DFT results

## Ca₃Al₂Ge₄ (C2/m), (110)-oriented surface, 15.4 Å film
DFT-PBEsol results
work function φ: 3.40 eV

## ScNbSi (I4/mmm), (100)-oriented surface, 3.8 Å film
HISS results
work function φ: 3.43 eV

## Al₂C (P3̄m1), (112̄0)-oriented surface, 7.7 Å film
DFT-PBEsol results
work function φ: 4.57 eV

## SrNi4P2 (Cmmm), (100) surface, 9.7 Å film
WC results
work function φ: 3.72 eV

## Ni₂AlP (P2₁/c), (010)-oriented surface, 8.2 Å film
HISS results
work function φ: 4.81 eV

## HfTaB₄ (P6/mmm), (112̄0)-oriented surface, 9.3 Å film
DFT-PBEsol results
work function φ: 4.90 eV

## LaRuAsO (P4/nmm), (100)-oriented surface, 6.1 Å film
DFT-PBEsol results
work function φ: 3.70 eV

## CaLaPd₄Ge₂ (P6̄m2), (112̄0)-oriented surface, 8.7 Å film
DFT-r2SCAN results
work function φ: 3.90 eV

## BaMgAuZn (R3m), (112̄0)-oriented surface, 7.0 Å film
DFT-r2SCAN results
work function φ: 3.00 eV

## Ru₄Pt₃ (I4/mmm), (110)-oriented surface, 9.5 Å film
DFT (LDA) results
work function φ: 5.27 eV

## VCuAl, (001)-oriented slab, about 8 Å thick, with Au for the outermost Cu
DFT-r2SCAN results
work function φ: 4.93 eV

## Ba₂Sr₇ (P3̄m1), (101̄1)-oriented surface, 10.5 Å film
DFT-PBEsol results
work function φ: 2.50 eV

## V₂WCr₃ (Cmmm), (100)-oriented surface, 4.1 Å film
DFT-PBEsol results
work function φ: 4.75 eV

## Ba₂Bi (I4/mmm), (100)-oriented surface, 7.8 Å film
WC results
work function φ: 1.35 eV

## CaRuCoSi2 (I-4m2), (100) surface, 10.0 Å film
DFT-HSE06 results
work function φ: 4.15 eV

## Cr5Fe3 (Cmmm), (010) surface, 7.9 Å film
DFT-r2SCAN results
remark: doubtful: the cells may be in different spin or electronic states, so their differences needn't come from the stated change
work function φ: 4.85 eV

## nickel monoaluminide (P3m1), (112̄0)-oriented surface, 4.1 Å film
DFT-r2SCAN results
work function φ: 4.38 eV
observed: NiAl (CsCl structure (B2), Pm-3m): work function 4.81 eV ((110) face, photoemission low-energy cutoff)

## Sc₄SiSe₃ (I4/mmm), (100)-oriented surface, 5.4 Å film
DFT-HSE06 results
remark: doubtful
work function φ: 3.36 eV

## Zr3Ti3SiAs2 (P-62m), (10-10) surface, 6.0 Å film
DFT-r2SCAN results
work function φ: 3.57 eV

## InSbTe2 (R-3m), (10-10) surface, 5.1 Å film
DFT-r2SCAN results
work function φ: 4.50 eV

## alpha-cobalt (P6₃/mmc), (0001)-oriented surface, 6.0 Å film
DFT-HSE06 results
remark: doubtful: the cells may be in different spin or electronic states, so their differences needn't come from the stated change
work function φ: 4.41 eV
observed: work function 5.1 eV (hcp, (0001) face, 300 K, photoemission)

## SrRuSn3 (I4mm), (100) surface, 9.6 Å film
r2SCAN+SOC results
work function φ: 3.89 eV

## MgScPtAu (F4̄3m), (110)-oriented surface, 6.9 Å film
DFT-HSE06 results
work function φ: 3.88 eV

## IrBi₂ (C2/m), (001)-oriented surface, 17.5 Å film
MGGAC results
work function φ: 4.03 eV

## Fe₃Pt, (100)-oriented slab, about 7 Å thick
DFT-HSE06 results
work function φ: 4.43 eV

## InNiO3 (Pnma), (100) surface, 10.6 Å film
DFT-r2SCAN results
work function φ: 6.17 eV

## Sc₂Ta₃C₄ (C2/m), (001)-oriented surface, 6.9 Å film
optB88-vdW results
work function φ: 2.75 eV

## TaRuAu (I4mm), (110)-oriented surface, 7.0 Å film
WC results
work function φ: 4.94 eV

## FeSn, (10-11) film, about 8 Å thick, with Ge for the outermost Sn
DFT-PBEsol results
work function φ: 4.73 eV

## Mg₆Ir₂Ag (P3̄m1), (0001)-oriented surface, 8.5 Å film
DFT-HSE06 results
work function φ: 3.25 eV

## BaAg₂Al₂ (P4/nmm), (100)-oriented surface, 4.6 Å film
DFT-PBEsol results
work function φ: 3.06 eV

## CoPtNi₃ (I4mm), (110)-oriented surface, 7.3 Å film
HISS results
remark: doubtful
work function φ: 4.51 eV